Computed values

DFT (r2SCAN) gives BaZnAsF in P4/nmm (-2.4% uniaxial strain along [100]) a c of 9.665 Å, a mass density of 5.813 g/cc, a mean nearest-neighbour distance of 2.582 Å, a d_min(F–first shell) of 2.617 Å, a maximum distance from F to its first-shell neighbors of 2.635 Å and an average transverse strain of 0.649 %. Experiment gives unstrained BaZnAsF (P4/nmm) c = 9.526 Å (powder).
DFT-PBEsol predicts that Ca3Zr3Sn2C2 in P-4m2 (under biaxial strain of +1% in the (100) plane) has a c of 9.463 Å, a mass density of 5.212 g/cc, a mean nearest-neighbour distance of 2.512 Å, a d_min(C–first shell) of 2.221 Å, a maximum distance from C to its first-shell neighbors of 2.510 Å and a perpendicular strain ε_⊥ along the (100) normal of -0.402 %.
DFT-PBEsol gives 2H-ZnS (under biaxial strain of -0.75% in the (10-10) plane) a c of 6.164 Å, a mass density of 4.239 g/cc, a mean nearest-neighbour distance of 2.313 Å, a d_min(S–first shell) of 2.313 Å, a maximum distance from S to its first-shell neighbors of 2.317 Å and a perpendicular strain ε_⊥ along the (10-10) normal of 0.643 %. When unstrained ZnS (wurtzite 2H, P63mc) is measured, the density is 4.09 g/cm³ (X-ray density). When unstrained ZnS (wurtzite, P63mc) is measured, a = 3.82, c = 6.25 Å.
DFT (r2SCAN) gives β-Cu2HgI4 (under biaxial strain of +1.2% in the (100) plane) a c of 12.77 Å, a mass density of 5.878 g/cc, a mean nearest-neighbour distance of 2.649 Å, a d_min(I–first shell) of 2.615 Å, a maximum distance from I to its first-shell neighbors of 2.859 Å and a perpendicular strain ε_⊥ along the (100) normal of -1.420 %. In experiments on unstrained Cu2HgI4 (I-42m), a = 6.092, c = 12.243 Å (diffraction) and the density is 6.009 g/cm³.
DFT-PBE predicts that SnSi5C4Ge2 in P3m1 (under biaxial strain of +1.5% in the (10-10) plane) has a c of 17.63 Å, a mass density of 4.181 g/cc, a mean nearest-neighbour distance of 2.005 Å, a d_min(C–first shell) of 1.882 Å, a maximum distance from C to its first-shell neighbors of 2.075 Å and a perpendicular strain ε_⊥ along the (10-10) normal of -0.819 %.
DFT-PBE gives Pd8PI in P-4 (uniaxial strain ε = +2% along [110]) a c of 5.811 Å, a mass density of 10.07 g/cc, a mean nearest-neighbour distance of 2.410 Å, a d_min(Pd–first shell) of 2.353 Å, a maximum distance from Pd to its first-shell neighbors of 2.414 Å and an average transverse strain of -0.752 %.
DFT-PBEsol predicts that Hf3ZrO8 in P-4m2 (under biaxial strain of -1.6% in the (100) plane) has a c of 10.14 Å, a mass density of 9.722 g/cc, a mean nearest-neighbour distance of 2.074 Å, a d_min(Zr–first shell) of 2.064 Å, a maximum distance from Zr to its first-shell neighbors of 2.094 Å and a perpendicular strain ε_⊥ along the (100) normal of 1.329 %.
DFT-PBE predicts that MnCo in R-3m (uniaxial strain ε = +1% along [11-20]) has a c of 12.10 Å, a mass density of 8.946 g/cc, a mean nearest-neighbour distance of 2.451 Å, a d_min(Co–first shell) of 2.451 Å, a maximum distance from Co to its first-shell neighbors of 2.477 Å and an average transverse strain of -0.253 %.